## half-Heusler yttrium platinum antimonide, Co-for-Pt substitution (CoPt), 1/16 substitution
PBE results
calculated width of the largest electronic gap close to EF: 0.487 eV
calculated electronic gap between occupied and empty levels: 0.000 eV
lab value: undoped YPtSb (F-43m): band gap = 0.16 eV (high-temperature resistivity)

## NiIrSi2 (No. 31), (100) slab, 6.9 Å thick
PET-OMat-S (machine-learned potential) results
specific surface energy: 1.9 J m⁻²